crystal  symmetry  system  functional  cell volume per atom [Å^3/atom]  measured
chalcopyrite copper aluminum diselenide  -  -  DFT-PBEsol  21  volume 21.54 Å³/atom (diffraction)
TaWNb2Si4P4  I4mm  -  SG4  15  -
CaCdMg4Cu4  P-1  -  PET-OMat-S (machine-learned potential)  19  -
fcc iridium  Fm-3m  -3% biaxial strain in the (110) plane  DFT-PBEsol  14  unstrained Ir (Fm-3m): volume 14.15 Å³/atom (diffraction)